Calculated properties

formula & symmetry & system & theory & remark & calculated band gap [eV] & experimental value \\
\hline
MgBeHg2Te4 & I-42m & - & DFT (LDA) & - & 0.62 & - \\
tetragonal RbMgTlF4 & I4mm & ε_biax = -1.2% in the (001) plane & DFT-HSE06 & - & 5.26 & - \\
hexagonal Mn2Ge & P6_3/mmc & applied [0001]–[11-20] shear of +1.5% & PBEsol+DMFT & - & 0.00 & - \\
rhombohedral Sn2Ge3S2Se3 & R3m & - & DFT-HSE06 & - & 0.26 & - \\
orthorhombic In3Al2P3As2 & Imm2 & ε_biax = -1% in the (001) plane & DFT-r2SCAN & - & 1.28 & - \\
orthorhombic BaSnZnSb2 & Cmc2_1 & at a pressure of 1 GPa & DFT-HSE06 & - & 0.00 & - \\
hexagonal BaAlBO3F2 & P6_3/m & - & DFT-PBEsol & - & 6.31 & BaAlBO3F2 (P-62c): optical gap 7.52 eV (UV absorption edge) \\
HfFe2Pd9 & P-3m1 & - & optPBE-vdW & not the ground state & 0.00 & - \\
WRuSiGe3 & Cm & - & DFT-PBEsol & - & 0.00 & - \\
rhombohedral BaAg3Si & R3m & - & HSE12s & - & 0.00 & - \\
monoclinic LuScHf2Ge8 & Cm & - & HSE12s & - & 0.00 & - \\
trigonal ordered Sn1.25Si0.75Pb & P3m1 & - & DFT-HSE06 & - & 0.00 & - \\